DFT results

## orthorhombic RaSr3S4 (Cmmm)
r2SCAN meta-GGA results
calculated width of the largest electronic gap close to EF: 2.778 eV
calculated energy gap between occupied and unoccupied states: 2.778 eV

## trigonal NaRhS2 (P-3m1), (11-20) surface, 3.6 Å film
r2SCAN meta-GGA results
nearest-neighbor distance averaged over all atoms: 2.407 Å
film thickness (nucleus to nucleus): 2.350 Å
shortest interatomic distance: 2.281 Å

## HfMo2O8, 2D form
DFT (PBEsol) results
calculated width of the largest electronic gap close to EF: 3.425 eV
calculated energy gap between occupied and unoccupied states: 3.425 eV

## rhombohedral Ag3Cu7 (R-3m)
BEEF-vdW results
near-Fermi-level density of states (DOS, window half-width ≈ 0.4 eV): 0.281 states/eV per atom

## tetragonal TiHfCN (P4/mmm), neutral C_i, 32-atom cell
r2SCAN meta-GGA results
largest host-atom relaxation distance: 0.325 Å

## AgCuTeO (P4/nmm), (100) surface, 11.3 Å film
r2SCAN meta-GGA results
near-Fermi-level density of states (DOS, window half-width ≈ 0.2 eV): 0.424 states/eV per atom

## Zr5Sn3S (P63/mcm), neutral Zr vacancy (8-fold site), 36-atom cell
r2SCAN meta-GGA results
near-Fermi-level density of states (DOS, window half-width ≈ 0.4 eV): 0.548 states/eV per atom

## KThCuS3 (Cmcm), neutral Cu vacancy, 36-atom cell
r²SCAN+D4 results
net spin magnetisation per cell: 1 μB
largest single-site spin moment (m_max): 0.155 μB

## tetragonal Y2PtNi3Si4 (P-4m2), Bi_Si (site 1 of 3), 1 in 16
r2SCAN meta-GGA results
near-Fermi-level density of states (DOS, window half-width ≈ 0.4 eV): 0.454 states/eV per atom

## tetragonal Pd4Zn2GaSn (P4/mmm)
DFT-LDA results
near-Fermi-level density of states (DOS, window half-width ≈ 0.4 eV): 0.409 states/eV per atom

## orthorhombic Sc2ZrCoCu2Al3 (Amm2), neutral v_Zr, 36-atom cell, from the pure elements
DFT-LDA results
remark: doubtful: it includes the strain energy of another functional's geometry
ΔEf: 3.56 eV

## orthorhombic CaYPt2 (Amm2), (010) surface, 9.6 Å film
r2SCAN meta-GGA results
nearest-neighbor distance averaged over all atoms: 2.793 Å
film thickness (nucleus to nucleus): 7.854 Å
shortest interatomic distance: 2.674 Å

## InAlSe2 (C2/c), (001) surface, 7.4 Å film
HSEsol results
electron affinity χ: 3.44 eV

## orthorhombic NbRh (Pmma)
r²SCAN+rVV10 results
atomic volume: 15.6 Å3/atom
measured: volume = 15.25 Å³/atom (diffraction)

## tetragonal YRh2Zn2 (P4/mbm), (101) surface, 11.2 Å film
r2SCAN meta-GGA results
remark: doubtful: the cell, or its vacuum, may be too small for this result
surface energy: 1.19 J m⁻²

## Ti3Se4 (P63/m), N substituting for Se (6-fold site), 6.25% N
DFT (PBEsol) results
near-Fermi-level density of states (DOS, window half-width ≈ 0.4 eV): 0.568 states/eV per atom

## hexagonal Zr3Pt2AuAl3 (P-62m)
r2SCAN meta-GGA results
atomic volume: 18.0 Å3/atom

## tetragonal Ta2Ir2Au (P4/mbm), neutral Ir_Ta, 30-atom cell
r2SCAN meta-GGA results
mean radial displacement of the defect's first coordination shell (positive outward): -0.007 Å
largest host-atom relaxation distance: 0.094 Å

## ScPtSn, (10-10) thin film, about 8 Å thick, with Pd for the outermost Pt
r2SCAN meta-GGA results
vacuum work function: 4.55 eV

## tetragonal Cd2Hg2ZnSe5 (I-4m2), (100) surface, 4.2 Å film
HISS results
calculated bandgap: 2.51 eV

## cubic CaCo3V4O12 (Im-3), neutral Va_V, 40-atom cell, from the pure elements
r²SCAN+rVV10 results
ΔEf: 5.69 eV

## trigonal ordered Cd0.5Hg0.5Te (P3121), Li_Hg, 1 in 9
r2SCAN meta-GGA results
lattice parameter a: 4.587 Å
unit-cell parameter c: 20.90 Å
mean dopant-site bond length (CN = 2): 2.754 Å
volume change per atom: -1.895 %

## 1T-HfSe2 (P-3m1), 2D form, 1 layer
r²SCAN+D3(BJ) results
calculated direct band gap: 1.822 eV
measured: bulk HfSe2 (1T, P-3m1): smallest direct gap = 2.02 eV (reflectivity)

## tetragonal Mg4IrZn (I4/m), Ag_Ir, 1 in 10
r2SCAN meta-GGA results
remark: doubtful
substitutional energy: 1.19 eV